DFT results

Calculations on Hg2GeTe4 (I-4) with HSE06 hybrid DFT yield a calculated E_g (direct) of 0.79 eV. As measured, Hg2GeTe4 (I-4) has a band gap of 0.4 eV (polycrystal, Goldsmid-Sharp estimate from the measured Seebeck maximum).
Calculations on Lu7HfW11SbO48 (P1) with r2SCAN meta-GGA yield a modulus of elasticity in shear of 45 GPa and an elastic modulus (E) of 115 GPa.
With r²SCAN+rVV10, we obtain for TlRe2O8 (P-1) a cell volume per atom of 16.6 Å3/atom.
Calculations on the (001) face of copper rhodium oxide (CuRh2O4) (I4_1/amd) with r2SCAN meta-GGA yield a work function φ of 4.73 eV.
With r2SCAN meta-GGA, we obtain for CaB5O7F3 (Cmc2_1) a ΔH_f of -2.94 eV/atom.
With r²SCAN+rVV10, we obtain for MgAl4O2N4H2 (P-3m1) a cell volume per atom of 9.7 Å3/atom.
Calculations on the (11-20) face of calcium tungsten oxide (Ca3WO6) (R3) (against: GaN) with r2SCAN meta-GGA (remark: about 0.4 eV less on a face of like energy) yield an ionization potential (semilocal DFT) of 6.66 eV and an electron affinity χ from a semilocal functional of 2.74 eV.
Calculations on Ge3F8 (P2_1/c) with r²SCAN+rVV10 yield a mass per unit volume of 4.29 g/cc, a signed distance to the hull of all other phases (positive above) of -25 meV/atom and a cohesive energy of 4.18 eV/atom.
With r2SCAN meta-GGA, we obtain for gallium tin arsenide (Ga23Sn2As23) (Pmm2) a cell volume per atom of 23.3 Å3/atom.
Calculations on H_i in lanthanum silver antimonide (LaAg2Sb2) (Cmcm) with r²SCAN+rVV10 yield a single-atom hydrogen binding energy in the host of -0.30 eV, a partial atomic volume of a single added H atom of 2.8 Å3 and a M_tot(host cell + one H atom) − M_tot(host cell) of 0.00 Bohr magnetons.
Calculations on the (10-1) surface of Ti2GaGeC (P21/m) with r2SCAN meta-GGA yield an E_surf of 1.38 J/m².
Calculations on cesium sodium vanadium telluride (Cs2NaVTe4) (Fddd) with r²SCAN+rVV10 yield a calculated VBM–CBM gap of 0.91 eV.